- Mg2MnS3 (I-4m2): r2SCAN+rVV10 calculated band-gap energy 2.86 eV
- NbAs (I41md): MACE-MPA-0+D3(BJ) (machine-learned potential) compression modulus 237 GPa; vs experiment: bulk modulus = 179.6 GPa (tetragonal, powder, 300 K, high-pressure XRD)